Computed values

GGA-PBEsol run on In₃S₄ [P3m1, no. 156] finished: shear modulus = 23 GPa, Young's modulus = 61 GPa
AMSET without the carriers' screening of phonons (r2SCAN's bands fitted to HSE06's, with spin-orbit coupling) run on TlScSe₂ [P6₃/mmc, no. 194], temperature: 900, bands: hse06, carriers: electrons, doping: 19 finished: mobility of electrons at 900 K by AMSET = 3 cm²/(V s), mobility of electrons at 900 K by AMSET along the second-best axis = 3 cm²/(V s), share of polar phonons in the pure crystal's scattering of electrons at 900 K = 95 %, rate at which polar phonons scatter electrons in the pure crystal at 900 K = 447.3 per ps, mobility with 10¹⁹ electrons per cm³ at 900 K by AMSET = 3 cm²/(V s), conductivity with 10¹⁹ electrons per cm³ at 900 K by AMSET = 4 S/cm
r²SCAN run on Mg₂SbN₃ [Imm2, no. 44] finished: magnetic moment = 0.00 μB per atom
r2SCAN with independent particles and HSE06's gap, where absorption reaches 1 per μm run on Cs3NaCuSiAs3 [P-6] (remark: by direct transitions alone, 0.12 eV above the indirect gap) finished: photon energy at which absorption reaches 1 per μm = 1.28 eV
r²SCAN run on LiGaTi₂O₆ [C2/m, no. 12] finished: density = 4.01 g/cm³, energy above competing phases = 150 meV/atom, cohesive energy = 5.83 eV/atom
r²SCAN run on Li2O2 [P-6] (remark: without LO-TO splitting) finished: highest zone-center phonon = 880 cm⁻¹; vs experimental value: Li2O2 (P63/mmc): highest zone-centre phonon = 790 cm⁻¹ (powder, Raman)
r²SCAN run on GaGe₈As [Imm2, no. 44] finished: shear modulus = 53 GPa, Young's modulus = 126 GPa
r²SCAN run on (101̄0)-oriented RuAl₆Ge₂ surface [P6̄2m, no. 189] finished: surface energy = 0.65 J/m²
phonons at Γ and the response to a field (r2SCAN+rVV10) run on NaCaHgBi [F-43m], temperature: 300, carriers: holes, doping: 19 finished: static permittivity, as AMSET was given it = 41.3, polar phonon's effective energy = 12 meV
r²SCAN run on Ti₃Mn₃GaGe₂ [P6̄2m, no. 189] finished: bulk modulus = 112 GPa
r2SCAN+rVV10 run on AlGeTe [R3̄m, no. 166] finished: bulk modulus = 32 GPa
r2SCAN+rVV10 run on (OF₂)(PF₅) [P2₁, no. 4] finished: density = 2.52 g/cm³, energy above competing phases = 34 meV/atom, cohesive energy = 3.29 eV/atom
r2SCAN+D4 run on diyttrium carbide electride [R3̄m, no. 166] finished: shear modulus = 33 GPa, Young's modulus = 86 GPa
r²SCAN run on (010)-oriented dysprosium disilicate surface [P1̄, no. 2] finished: surface energy = 1.32 J/m²
r2SCAN+U run on Cs5AgNi2Al2O10 [Fmm2] (remark: the magnetic order is undecided) finished: magnetic moment = 0.10 μB per atom
linear response in r2SCAN run on Y₄CN [Imma, no. 74] finished: electron-phonon coupling λ = 0.30
G0W0 from r2SCAN run on Sc₃SeS₃ [Cm, no. 8] finished: lifetime of electrons at 2 eV by G0W0 = 1.5 fs, inelastic mean free path of electrons at 2 eV by G0W0 = 0.2 nm, inelastic mean free path of electrons at 5 eV by G0W0 = 0.9 nm, lifetime of holes at 2 eV by G0W0 = 14.5 fs, inelastic mean free path of holes at 2 eV by G0W0 = 4.0 nm
r²SCAN run on Y₇ScO₁₂ [C2/c, no. 15] finished: formation energy = -3.86 eV per atom
r2SCAN, with HSE06's ε∞ run on Na₂NiTiO₄ [P2/m, no. 10] finished: highest vibration at Γ, with the longitudinal shift = 719 cm⁻¹
r2SCAN+rVV10 run on stannite Cu₂CdSiTe₄ finished: shear modulus = 24 GPa, Young's modulus = 62 GPa
r²SCAN run on CdBeTe₂ [P4̄m2, no. 115] finished: formation energy = -0.46 eV per atom
Boltzmann equation in PET-MAD, on a structure that the potential relaxed and DFT didn't run on ZnGeTeO6 [P42nm], temperature: 300, grain: 20 finished: mean lattice thermal conductivity at 300 K by the Boltzmann equation in a learned potential = 15.21 W/(m K), lattice thermal conductivity in its best direction at 300 K by the Boltzmann equation in a learned potential = 16.45 W/(m K), lattice thermal conductivity in its worst direction at 300 K by the Boltzmann equation in a learned potential = 14.58 W/(m K), ratio of the best direction's lattice thermal conductivity to the worst's at 300 K by the Boltzmann equation in a learned potential = 1.13, mean lattice thermal conductivity with one isotope of each element at 300 K by the Boltzmann equation in a learned potential = 15.61 W/(m K), mean width of the phonons, as a share of their frequency, at 300 K by the Boltzmann equation in a learned potential = 1.23 %
r2SCAN+rVV10 run on MgGe₂B₁₂ [Pnma, no. 62] finished: formation energy = -0.09 eV per atom
r²SCAN run on Cu3Ta7O19 [P63/m] finished: magnetic moment = 0.00 μB per atom